r2SCAN, quasi-harmonic to first order predicts that HfTa3C4 in Pm-3m, no. 221 has a direction-averaged linear expansion coefficient αL(300 K) computed with the r2SCAN functional of 6.2 ×10⁻⁶ K⁻¹, a mean linear CTE (300–1000 K, r2SCAN) of 7.21 ×10⁻⁶ K⁻¹, a r2SCAN Grüneisen parameter γ at 300 K of 2.10 and a r2SCAN thermal pressure coefficient at 300 K of 5.73 MPa/K.
r2SCAN gives zinc-blende InAs in F-43m (remark: without spin-orbit coupling) a theoretical electronic band gap of 0.1 eV. In experiments on InAs (F-43m), the band gap is 0.35 eV (zincblende, 300 K).
r2SCAN gives CaHfS3 in Pnma, no. 62 a magnetic moment per atom of 0.0 Bohr magnetons per atom.
r2SCAN predicts that Ca3Sc4O9 in R32, no. 155 has a bulk modulus of 145 GPa.
r2SCAN gives HfSiS in P4/nmm, no. 129 a cell volume per atom of 17 Å³/atom. As measured, HfSiS (P4/nmm) has a volume of 16.52 Å³/atom (diffraction).
HSE06 predicts that MgScAlO4 in R3m, no. 160 has a cell volume per atom of 11 Å³/atom.
r2SCAN predicts that a (101) slab of HfSi in Cmcm, no. 63 has a work function of 4.2 eV.
r2SCAN gives FeRhS4 in P21/c a maximum magnetic moment on an individual atom of 0.50 μ_B, a μ_0M_s of 0.12 T, an absolute value of the spin polarization at EF of 72 % and a magnetic energy difference ΔE = E_other − EFM (lowest-energy other order) of 12 meV per magnetic atom.
r2SCAN gives TaNbCo in Fmmm, no. 69 a cell volume per atom of 15 Å³/atom.
phonons at Γ and the response to a field (r2SCAN+rVV10) gives Pb2Bi2Te4Se in P-3m1 a static permittivity entered in the AMSET transport calculation of 101.4 and an effective polar-optical-phonon (POP) energy of 16 meV.
HSE06+D3 gives ErSCl in Pmmn, no. 59 (remark: 4f levels left out) a theoretical Eg^dir of 3.79 eV.
BSE on r2SCAN predicts that huntite-type YAl3(BO3)4 (element: O, site: O2) has a BSE core-exciton binding energy of the first O K-edge peak of 2.0 eV and an O K-edge linear dichroism of 2.49 Mb.